tetragonal HfSiS (P4/nmm), (100) face, film thickness 5.3 Å
functional: PBEsol
mean NN distance: 2.536 Å
separation of the film's two opposite outermost atomic planes: 3.569 Å
shortest interatomic distance d_min: 2.490 Å

FeI2 (P-3m1), Ga substituting for Fe, 1 in 8
functional: PET-OMat-S (machine-learned potential)
remark: doubtful: it includes the strain energy of another functional's geometry
substitution energy: -0.98 eV

zinc-blende HgTe, (110) face, film thickness 11.7 Å
functional: HSE06
valence band maximum below the vacuum level: 5.35 eV
experiment: HgTe (F-43m): ionisation energy 5.5 eV (photoelectric threshold)

tetragonal NbRu2Al intermetallic (P4/mmm), (110) face, film thickness 4.4 Å
functional: AM05
WF: 4.53 eV

trigonal ZnSiN2 (P3m1)
functional: MACE-MPA-0 (machine-learned potential)
second-order elastic constant C44: 63.25 GPa

CdSnGe2O7 (C2)
functional: PBE
remark: doubtful: it includes the strain energy of another functional's geometry
E_f: -1.50 eV/atom

rock-salt HfC, (001) face, film thickness 13.9 Å
functional: PBEsol
density of electronic states g(E) within roughly 0.2 eV on either side of the Fermi level: 0.129 states/eV per atom

monoclinic Sn3S2Se4 (Cm)
functional: LDA
harmonic mean of the directional hole effective masses: 1.080 m0

monoclinic ordered SnS0.5Se0.5 (P21/m), atomically thin sheet, number of layers: 1
functional: rev-vdW-DF2
mean NN distance: 2.680 Å
thickness between the outermost atoms: 8.457 Å
unit cell dimension a: 4.137 Å
unit-cell parameter b: 4.374 Å

rhombohedral Al2Ga2As3Sb (R3m), (11-20) face, film thickness 10.4 Å
functional: PET-OMat-S (machine-learned potential)
surface formation energy: 0.53 J m⁻²

hexagonal BN (P-6m2)
functional: PBE0
calculated largest energy gap near the Fermi level: 6.405 eV
calculated energy gap between occupied and unoccupied states: 6.405 eV
experiment: optical gap 6.04 eV (deep-UV cryogenic micro-photoluminescence of the exciton)

SrAgSF (P4/nmm)
functional: WC
calculated largest energy gap near the Fermi level: 1.344 eV
calculated energy gap between occupied and unoccupied states: 1.344 eV

AuIn2, (111) film, about 11 Å thick, with Si for the outermost In
functional: LDA
WF: 4.95 eV

monoclinic ordered Hf0.5Zr0.5O2 (P21/c), (001) face, film thickness 5.4 Å
functional: vdW-DF2
valence band maximum below the vacuum level: 6.87 eV

polar orthorhombic ZrO2, (100) face, film thickness 13.3 Å
functional: MACE-MPA-0 (machine-learned potential)
remark: doubtful
surface formation energy: 0.98 J m⁻²
experiment: ZrO2 (phase not stated): mean surface energy 0.6 J/m²

orthorhombic InAl2P3 (indium aluminum phosphide) (Imm2), (010) face, film thickness 11.9 Å
functional: PBEsol
electron affinity: 4.51 eV